Crystal & Space group & Method & Volume [Å³ per atom] & measured \\
\hline
TaLaO$_{4}$ & No. 33 & HSEsol & 13.4 & TaLaO4 (Cmc21): volume = 13.61 Å³/atom (diffraction) \\
PdMgSm$_{2}$O$_{6}$ & No. 14 & r2SCAN & 11.8 & - \\
NaBiS2 & C2/m & r²SCAN+rVV10 & 23.2 & - \\
La$_{4}$O$_{4}$TeF$_{2}$ & No. 139 & r2SCAN & 19.0 & - \\
Be$_{3}$Cu$_{2}$Mg & No. 191 & r2SCAN & 11.3 & - \\
LiMgScTeO6 & P1 & r2SCAN & 11.3 & - \\
PbBe$_{2}$Hf$_{6}$Si$_{4}$Te$_{2}$ & No. 65 & r²SCAN+rVV10 & 18.4 & - \\
Ga$_{10}$Ru$_{12}$Ta$_{3}$Ge & No. 38 & r2SCAN & 14.1 & - \\
SnCa$_{2}$ & No. 62 & r2SCAN & 31.9 & - \\
WSm$_{6}$O$_{12}$ & No. 148 & HSE06 & 14.5 & - \\
GaTaNa$_{10}$P$_{6}$ & No. 8 & r2SCAN & 23.2 & - \\
SbP$_{4}$ & No. 12 & r²SCAN+rVV10 & 22.2 & - \\
cerium gallium oxide CeGaO3 & R-3c, #167 & HSE06 & 11.6 & - \\
Pt$_{7}$OsRu$_{8}$VSc$_{15}$ & No. 160 & PBEsol & 16.2 & - \\
Rb2CuVTe4 & Fddd & r²SCAN+rVV10 & 34.6 & - \\
UV$_{30}$C$_{30}$H & No. 148 & r2SCAN & 9.1 & - \\